Q: What does r²SCAN+rVV10 give for Ti2S2SeTe (Cm)?
A: The heat of formation is -1.34 eV per atom.

Task: estimate the DFT (PBEsol) result for Sn₂Ta₂O₇ (C2/m).
Answer: hole effective mass mh* harmonically averaged over directions 0.874 m_e

Task: estimate the DFT (PBEsol) result for V7Mo2 (C2/m).
Answer: theoretical energy band gap 0.00 eV

Q: What does DFT (PBEsol) give for ordered In₀.₇₅Ga₀.₂₅Te (Pmmm) (-2.4% uniaxial strain along [010], other dimensions held)?
A: The average DOS within approximately ±0.2 eV of the Fermi level is 0.424 states/eV per atom, the strain energy is 4.431 meV per atom and the uniaxial stress σ (positive in tension) is -2.381 GPa.

Task: estimate the rev-vdW-DF2 result for NbWS₄ (Cm).
Answer: volume 18.4 Å3/atom

Task: estimate the vdW-DF2 result for Ca₂PtAu (Amm2) (-1.2% uniaxial strain along [100]).
Answer: volume 25.8 Å3/atom

Experiment gives GeF2 (P212121) a volume of 16.73 Å³/atom (diffraction).
Q: What does DFT (PBEsol) give for GeF₂ (P4/nmm)?
A: The volume is 12.3 Å3/atom.

Q: What does SG4 give for Zr₂WRu₃Si₃ (Amm2)?
A: The volume is 14.9 Å3/atom.

Q: What does DFT (r2SCAN) give for Y₂Zr₂Se₇ (C2/m)?
A: The volume is 32.4 Å3/atom.

Task: estimate the DFT (r2SCAN) result for GaSnO3 (P-31m).
Answer: density 5.315 g/cm3, mean nearest-neighbour (NN) spacing 1.979 Å, a-axis length 5.122 Å, c-axis lattice parameter 6.503 Å and average Ga-site bond length (6 nearest neighbors) 1.978 Å

Task: estimate the DFT (r2SCAN) result for Ga3AlN4 (P3m1) (+0.8% uniaxial strain along [0001]).
Answer: volume 11.2 Å3/atom

Task: estimate the BEEF-vdW result for Mg2InN (R-3m) (remark: without LO-TO splitting).
Answer: highest phonon wavenumber at q = 0 (without LO–TO splitting) 463 cm-1

Q: What does Tersoff (force field) give for Ge3Si (P21/m) (+2% biaxial strain in the (001) plane)?
A: The strain energy is 9.396 meV per atom and the average of the two in-plane principal stresses (tension taken as positive) is 3.349 GPa.

Task: estimate the DFT (PBEsol) result for URhIn (P6̄2m).
Answer: volume 20.0 Å3/atom

Task: estimate the DFT (r2SCAN) result for MoCr₅AlGa (Pmm2) (-1.2% biaxial strain in the (001) plane).
Answer: average DOS within approximately ±0.2 eV of the Fermi level 0.658 states/eV per atom, strain energy 5.432 meV per atom and average of the two in-plane principal stresses (tension taken as positive) -5.877 GPa

Task: estimate the DFT (r2SCAN) result for Ba₂Bi₂O₇ (C2/m) (remark: doubtful).
Answer: hole effective mass mh* harmonically averaged over directions 2.393 m_e

Task: estimate the BEEF-vdW result for MnPt₃O₈ (R3̄m).
Answer: magnetic moment 0.25 μB/atom

Task: estimate the hybrid DFT (HSE06) result for Ag3P11 (Cm) (-4.5% biaxial strain in the (001) plane).
Answer: theoretical energy band gap 1.32 eV

Task: estimate the MACE-MPA-0 (machine-learned potential) result for La2SiO2 (I4/mmm).
Answer: heat of formation -2.42 eV per atom

Task: estimate the r²SCAN+SOC result for VRuPd₂ (P4/mmm) (on the lattice of VRuCo2).
Answer: theoretical energy band gap 0.00 eV

Q: What does vdW-DF3-opt1 give for Sc₆CN₂ (C2/m)?
A: The average DOS within approximately ±0.2 eV of the Fermi level is 0.623 states/eV per atom.

Task: estimate the DFT (r2SCAN) result for V₂MoGe (Ama2) (on the lattice of V2MoSi).
Answer: average DOS within approximately ±0.2 eV of the Fermi level 0.556 states/eV per atom

Task: estimate the BEEF-vdW result for AlGeTaO₆ (P4₂nm).
Answer: hole effective mass mh* harmonically averaged over directions 1.709 m_e

Task: estimate the DFT (LDA) result for Cu₂MnSiS₃Se (Cm).
Answer: magnetic moment 0.62 μB/atom

Q: What does r²SCAN+SOC give for FeAu (R3̄m)?
A: The theoretical energy band gap is 0.00 eV.

Task: estimate the hybrid DFT (HSE06) result for LiSb3O4Cl2 (Amm2).
Answer: a-axis length 5.282 Å, b 5.291 Å, c-axis lattice parameter 11.82 Å, density 5.096 g/cm3 and mean nearest-neighbour (NN) spacing 2.313 Å

Task: estimate the DFT (PBEsol) result for TaVNi6 (Pmm2) (+2.4% biaxial strain in the (010) plane).
Answer: theoretical energy band gap 0.00 eV

Q: What does WC give for Ag2CdSiSe3Te (Cm) (at 1.5 GPa)?
A: The theoretical energy band gap is 0.21 eV.

Q: What does DFT (r2SCAN) give for CaZrPb₂O₆ (P4mm)?
A: The heat of formation is -2.27 eV per atom.

Task: estimate the MACE-MPA-0+D3(BJ) (machine-learned potential) result for KAlSe₂ (I4̄2d) (at 2 GPa).
Answer: volume 25.9 Å3/atom

Task: estimate the MS0 result for ordered Ta₀.₂₅Nb₀.₇₅PtSi (Pm) (remark: doubtful: it includes the strain energy of another functional's geometry).
Answer: heat of formation -0.77 eV per atom

Task: estimate the HSE06+D3 result for ZrS₂O₆ (P3̄m1) (remark: doubtful: it relaxed to a cell whose proportions differ from the given one's by over 8%).
Answer: volume 15.5 Å3/atom